How well do first-principles methods describe PtC8S4F12 (P21/c)?

Volume: calculated: r2SCAN+D4 14.49 Å³/atom; r2SCAN+rVV10 14.03 Å³/atom | measured: 14.85 Å³/atom (150 K, diffraction)